DFT results

[PBE+D3] AlZn in P-6m2, no. 187 (remark: doubtful): mean density of states in a window of roughly ±0.4 eV centred on EF = 0.312 states/eV per atom
[DFT-PBE] C2TaV in P4/mmm, no. 123: mean density of states in a window of roughly ±0.4 eV centred on EF = 0.523 states/eV per atom
[TPSS] N2NbTa in P31m, no. 157: mean density of states in a window of roughly ±0.4 eV centred on EF = 0.117 states/eV per atom
[DFT (LDA)] N2TiZr in P4/mmm, no. 123, substitutional O impurity at the N site (next to 4 Ti and 2 Zr), O doping level: 25%: mean density of states in a window of roughly ±0.4 eV centred on EF = 0.522 states/eV per atom
[r²SCAN+SOC] δ-tungsten mononitride in P-6m2, no. 187: mean density of states in a window of roughly ±0.4 eV centred on EF = 0.523 states/eV per atom
[r²SCAN+D3(BJ)-ATM] HfSi4TiZr2 in Pm, no. 6: mean density of states in a window of roughly ±0.4 eV centred on EF = 0.304 states/eV per atom
[DFT (LDA)] MoS4Ti in P-6m2, no. 187, neutral Mo-on-Ti antisite defect, 24-atom host supercell: mean density of states in a window of roughly ±0.4 eV centred on EF = 0.344 states/eV per atom
[DFT (LDA)] Zr2Ti3N5 in I4/mmm: mean density of states in a window of roughly ±0.4 eV centred on EF = 0.406 states/eV per atom
[SCAN] CuCrSe2 (copper chromium diselenide) in R3m, no. 160, neutral Cr vacancy, 28-atom host supercell: mean density of states in a window of roughly ±0.4 eV centred on EF = 0.280 states/eV per atom, spin polarization near EF = 43.48 %, total spin moment per cell = 15.91 Bohr magnetons, largest local magnetic moment (spin contribution) = 2.975 Bohr magnetons
[DFT-PBEsol] TaRe in Cmmm, Hf substituting for Ta, 1 in 16: mean density of states in a window of roughly ±0.4 eV centred on EF = 0.509 states/eV per atom
[DFT-PBEsol] AgCuIn4 in I422, no. 97, substitutional Mg impurity at the Ag site, Mg doping level: 12.5% (remark: doubtful): mean density of states in a window of roughly ±0.4 eV centred on EF = 0.409 states/eV per atom
[DFT-PBE] LiAg2 in P-3m1: mean density of states in a window of roughly ±0.4 eV centred on EF = 0.282 states/eV per atom
[DFT-PBEsol] CrMo5Si2 in P-4m2, no. 115: mean density of states in a window of roughly ±0.4 eV centred on EF = 0.563 states/eV per atom
[PBE+D4] AgO (silver(II) oxide) in P42/mmc, no. 131, neutral O vacancy, 32-atom host supercell: mean density of states in a window of roughly ±0.4 eV centred on EF = 0.416 states/eV per atom
[DFT (LDA)] La6AlAs in P4/mmm: mean density of states in a window of roughly ±0.4 eV centred on EF = 1.086 states/eV per atom
[DFT-PBEsol] MoN (molybdenum mononitride) in P63/mmc, no. 194, neutral N self-interstitial, 32-atom host supercell: mean density of states in a window of roughly ±0.4 eV centred on EF = 0.375 states/eV per atom
[DFT-r2SCAN] LaNi2P2 in I4/mmm, no. 139, substitutional S impurity at the P site, S doping level: 10%: mean density of states in a window of roughly ±0.4 eV centred on EF = 0.614 states/eV per atom
[DFT-PBE] BrCl5K2W in I4mm, no. 107 (remark: doubtful): mean density of states in a window of roughly ±0.4 eV centred on EF = 0.771 states/eV per atom
[DFT-PBE] FeNi in P4mm, no. 99: mean density of states in a window of roughly ±0.4 eV centred on EF = 0.891 states/eV per atom, spin polarization near EF = -41.25 %, largest local magnetic moment (spin contribution) = 2.650 Bohr magnetons [observed: FeNi (alloy, Fm-3m): ordered moment = 2.6 μB (for Fe, neutron diffuse scattering)]
[revPBE] antiperovskite CInTi3 in Pm-3m, no. 221, substitutional Ta impurity at the Ti site, Ta doping level: 16.7%: mean density of states in a window of roughly ±0.4 eV centred on EF = 0.750 states/eV per atom
[DFT-PBE] B2CNbV2 in P-3m1, no. 164: mean density of states in a window of roughly ±0.4 eV centred on EF = 0.369 states/eV per atom, ΔH_mix relative to V2NbC3 (P-3m1) and V2NbB3 (P-3m1) = 8.777 meV/atom
[LAK] CGe3Si2 in P3m1, no. 156: mean density of states in a window of roughly ±0.4 eV centred on EF = 0.082 states/eV per atom
[AM05] WRh3 in P63/mmc, neutral N interstitial, under +1% of biaxial strain in the (0001) plane, 24-atom cell: mean density of states in a window of roughly ±0.4 eV centred on EF = 0.772 states/eV per atom
[DFT-r2SCAN] C4MoSi3 in Cm, no. 8, neutral C-on-Si antisite defect (site 5 of 6), 32-atom host supercell: mean density of states in a window of roughly ±0.4 eV centred on EF = 0.189 states/eV per atom